Computed values

When gadolinium vanadate (GdVO4) (I41/amd) is calculated with MVS, the magnetic moment per atom is 1.2 Bohr magnetons per atom. We ran GAM on Co6Pt2FeNi (Amm2) and found that its magnetic moment per atom is 1.5 Bohr magnetons per atom. When Mn2GeI6 (P-31m) is calculated with SOGGA11-X, the magnetic moment per atom is 1.1 Bohr magnetons per atom. We ran PBE+U on melilite-type Sr2CoGe2O7 and found that its magnetic moment per atom is 0.0 Bohr magnetons per atom. When Sr2CoGe2O7 (P-421m) is measured, the saturation moment per atom is 0.275 μB (in a saturating field, along c, 1.4 K, pulsed-field magnetization). When Co4Ni (Immm) (+0.8% biaxial strain in the (100) plane) is calculated with PBEsol, the magnetic moment per atom is 1.4 Bohr magnetons per atom. When FeCo3B4 (Pm) is calculated with PBEsol, the magnetic moment per atom is 0.1 Bohr magnetons per atom. When CoAu3In3Sn (Pmm2) (spins alternating (100) planes) is calculated with optPBE-vdW, the magnetic moment per atom is 0.0 Bohr magnetons per atom. When FePt6Cu (P4/mmm) is calculated with BLYP, the magnetic moment per atom is 0.5 Bohr magnetons per atom. Experiment gives FePt6Cu (alloy, Pm-3m) a saturation moment per atom of 0.5125 μB (5 K, SQUID magnetization at 5 T). When Au2Mn (I4/mmm) is calculated with TPSS, the magnetic moment per atom is 1.4 Bohr magnetons per atom. In the lab, Au2Mn (I4/mmm) shows a saturation moment per atom of 1.16 μB (in a saturating field, field-induced ferromagnetic state, above 20 kOe). When C10H10FeN4O10 (P-1) (at 1.5 GPa) is calculated with r²SCAN, the magnetic moment per atom is 0.1 Bohr magnetons per atom. When CaFeSn (P4/nmm) is calculated with LDA (remark: doubtful: it relaxed to a cell whose proportions differ from the given one's by over 8%), the magnetic moment per atom is 0.0 Bohr magnetons per atom. We ran BEEF-vdW on RuRhCo4 (C2/m) and found that its magnetic moment per atom is 1.4 Bohr magnetons per atom. We ran LDA on TaMnPd6 (P4/mmm) (at 15 GPa) and found that its magnetic moment per atom is 0.6 Bohr magnetons per atom. We ran PBEsol on Pt2Ni (C2/m) and found that its magnetic moment per atom is 0.4 Bohr magnetons per atom. We ran PBEsol on MoNi7 (Fm-3m) (-1.5% biaxial strain in the (001) plane) and found that its magnetic moment per atom is 0.2 Bohr magnetons per atom. We ran r²SCAN on V2Pt2S6TeSe (P1) (spins ferromagnetic) and found that its magnetic moment per atom is 0.2 Bohr magnetons per atom. We ran r²SCAN on YLuTi2O6 (P-3m1) (on the lattice of YLuAl2O6) and found that its magnetic moment per atom is 0.0 Bohr magnetons per atom. We ran LAK on Ce2AsCl2I (P4mm) (+3% uniaxial strain along [001]) and found that its magnetic moment per atom is 0.3 Bohr magnetons per atom. When K2NiF4-type La2CoO4 is calculated with MS1 (remark: doubtful: the run may have ended in a false, metastable or unconverged electronic or spin state), the magnetic moment per atom is 0.1 Bohr magnetons per atom. When V3WFe2 (P4/mmm) is calculated with PBEsol, the magnetic moment per atom is 0.2 Bohr magnetons per atom. When L10 iron palladium (P4/mmm) (spins parallel) is calculated with PBEsol+SOC, the magnetic moment per atom is 1.6 Bohr magnetons per atom. As measured, FePd (alloy, Fm-3m) has a saturation moment per atom of 1.685 μB (magnetic induction). When TaFe7 (Fm-3m) (on the lattice of TaPd7) is calculated with LDA, the magnetic moment per atom is 2.0 Bohr magnetons per atom. We ran BEEF-vdW on Ti3Co5 (Cmmm) (+1% uniaxial strain along [001], other dimensions held) and found that its magnetic moment per atom is 0.1 Bohr magnetons per atom. When FeCo3Ge (Cmcm) is calculated with HSE06, the magnetic moment per atom is 1.6 Bohr magnetons per atom.